Relaxed structures from a DFT study of Sc on Ge's site in GeO2 (P42/mnm)

They can include metastable forms and reference structures, such as a clean host or a free molecule. Learned potentials proposed many of the starting structures, and made any amorphous part.

A periodic cell (Ge31O64Sc, net moment 1 μB), relaxed in DD-RSH-CAM:
96
Lattice="0 8.8233 -5.7402 8.8233 0 -5.7402 -8.8233 0 -5.7402" pbc="T T T"
O 0.898 7.923 -15.622
O -1.361 7.487 -14.354
Ge 0.08 8.741 -14.248
O 0.841 3.562 -12.918
O -0.856 5.266 -12.913
Ge -2.21 6.623 -12.916
Ge 2.232 6.588 -12.903
O -3.566 7.973 -12.919
O 5.258 7.979 -12.918
O 0.88 7.941 -12.847
O 1.422 1.439 -11.473
O -1.353 3.037 -11.468
Ge 0.003 4.411 -11.481
O 1.368 5.747 -11.477
O -3.069 5.769 -11.485
O 7.381 7.399 -11.474
O -5.8 7.487 -11.487
O -1.363 7.465 -11.482
O 3.073 7.453 -11.477
Ge -0.002 8.822 -11.459
Ge 4.409 8.818 -11.481
Ge 2.237 2.231 -10.054
O -3.602 3.598 -10.056
O -5.276 5.273 -10.055
O -0.861 5.258 -10.053
Ge 2.216 6.605 -10.052
Ge 6.59 6.584 -10.054
O -3.573 7.971 -10.055
O 0.852 7.969 -10.068
Ge -2.32 2.318 -10.045
O 0.847 3.556 -10.046
O 5.268 3.553 -10.043
O 3.57 5.25 -10.043
Ge -6.615 6.613 -10.022
Ge -2.216 6.621 -10.048
O 5.265 7.973 -10.047
O -0.91 0.907 -9.889
O -3.071 1.368 -8.625
O 1.334 1.358 -8.614
O 5.739 1.369 -8.63
O -5.764 3.075 -8.619
O -1.371 3.069 -8.625
O 3.057 3.054 -8.608
O 7.451 3.082 -8.631
Ge -4.436 4.433 -8.601
Ge 0.006 4.419 -8.619
Ge 4.419 4.402 -8.617
O -7.449 5.734 -8.587
O 1.381 5.724 -8.638
O -3.078 5.761 -8.619
O 5.766 5.763 -8.608
O -5.737 7.447 -8.587
O 3.096 7.44 -8.638
O -1.377 7.456 -8.623
Ge 4.402 8.814 -8.619
O 0.911 7.909 -7.368
O -0.831 0.829 -7.162
O -5.263 0.853 -7.188
O 3.555 0.853 -7.173
Ge -6.603 2.232 -7.179
Ge -2.205 2.202 -7.184
Ge 2.197 2.208 -7.175
Ge 6.638 2.182 -7.202
O -3.559 3.555 -7.196
O 0.847 3.563 -7.179
O 5.262 3.558 -7.171
O -5.26 5.258 -7.171
O -0.855 5.26 -7.188
O 3.555 5.265 -7.188
Ge -2.236 6.599 -7.18
Ge 2.211 6.609 -7.21
O -3.059 1.356 -5.754
O -1.359 3.057 -5.754
Ge 4.388 4.433 -5.762
Sc 0.088 8.732 -5.8
Ge -4.422 0.001 -5.747
O 1.356 1.359 -5.742
O 5.784 1.351 -5.728
O -5.725 3.09 -5.746
O 3.052 3.066 -5.745
Ge -4.402 4.399 -5.741
Ge -0.004 4.419 -5.747
O -3.093 5.722 -5.746
O 1.333 5.797 -5.747
O -5.264 0.851 -4.305
O -0.859 0.856 -4.33
O 3.563 0.858 -4.313
Ge -2.213 2.21 -4.316
Ge 2.2 2.213 -4.308
O 0.85 3.57 -4.315
O -0.854 5.262 -4.305
Ge -4.413 0.002 -2.873
Ge -0.01 0.007 -2.913
O 1.365 1.374 -2.883
Ge -0.004 4.41 -2.873
O -0.883 0.881 -1.565

A periodic cell (Ge31O64Sc, charge +1, net moment 2 μB), relaxed in DD-RSH-CAM:
96
Lattice="0 8.8233 -5.7402 8.8233 0 -5.7402 -8.8233 0 -5.7402" pbc="T T T"
O 0.915 7.905 -15.584
O -1.364 7.489 -14.357
Ge 0.004 4.418 -14.348
Ge 4.403 8.816 -14.348
Ge 0.072 8.749 -14.239
O 0.837 3.552 -12.916
O -0.86 5.266 -12.915
Ge -2.218 6.628 -12.916
Ge 2.239 6.581 -12.903
O 0.881 7.94 -12.85
O -3.57 7.977 -12.918
O 5.269 7.983 -12.916
O 1.398 1.43 -11.483
O -1.365 3.038 -11.483
Ge 0.007 4.421 -11.483
O 1.377 5.737 -11.483
O -3.078 5.772 -11.484
O 3.083 7.443 -11.483
O 7.391 7.423 -11.483
O -5.815 7.496 -11.484
O -1.365 7.468 -11.484
Ge 4.399 8.813 -11.483
Ge 2.23 2.233 -10.054
O -3.601 3.598 -10.055
O 0.836 3.551 -10.051
O 3.574 5.247 -10.056
O -0.86 5.266 -10.054
Ge -2.218 6.627 -10.052
Ge 2.239 6.582 -10.062
Ge 6.588 6.59 -10.054
O 0.879 7.941 -10.114
O -3.571 7.977 -10.05
O 5.269 7.984 -10.051
Ge -2.315 2.312 -10.039
O 5.27 3.55 -10.033
O -5.276 5.273 -10.042
Ge -6.6 6.596 -10.012
O -0.892 0.889 -9.919
Ge 0.07 8.75 -8.728
O -3.065 1.365 -8.625
O 1.332 1.361 -8.617
O 5.757 1.365 -8.603
O -5.771 3.064 -8.619
O -1.368 3.063 -8.625
O 3.052 3.063 -8.609
O 7.456 3.063 -8.603
Ge -4.427 4.424 -8.594
Ge 0.003 4.419 -8.62
Ge 4.397 4.424 -8.631
O -7.441 5.724 -8.582
O 1.383 5.724 -8.644
O -3.067 5.769 -8.619
O 5.758 5.769 -8.609
O -5.728 7.438 -8.582
O 3.097 7.438 -8.644
O -1.366 7.489 -8.612
Ge 4.402 8.817 -8.62
O 0.915 7.905 -7.383
O -0.838 0.835 -7.164
O -5.267 0.853 -7.187
O 3.554 0.857 -7.175
Ge -6.594 2.233 -7.174
Ge -2.204 2.201 -7.179
Ge 2.192 2.215 -7.176
Ge 6.508 2.311 -7.187
O -3.552 3.549 -7.194
O 0.843 3.567 -7.178
O 5.223 3.597 -7.171
O -5.251 5.248 -7.172
O -0.856 5.264 -7.187
O 3.548 5.272 -7.185
Ge -2.235 6.591 -7.174
Ge 2.224 6.597 -7.215
Ge -4.423 0.004 -5.744
Ge -0.004 0.002 -5.742
O -3.054 1.352 -5.744
O 1.353 1.362 -5.744
O 5.782 1.362 -5.743
O -5.727 3.083 -5.744
O -1.355 3.051 -5.744
O 3.049 3.075 -5.744
Ge -4.39 4.387 -5.746
Ge -0.007 4.42 -5.744
Ge 4.365 4.456 -5.744
O -3.085 5.724 -5.744
O 1.325 5.811 -5.744
Sc 0.181 8.641 -5.744
O -0.839 0.836 -4.321
O -5.268 0.853 -4.3
O 3.555 0.858 -4.314
Ge -2.205 2.203 -4.309
Ge 2.193 2.215 -4.312
O 0.844 3.568 -4.31
O -0.856 5.265 -4.3
O 1.331 1.363 -2.872
O -0.892 0.89 -1.568
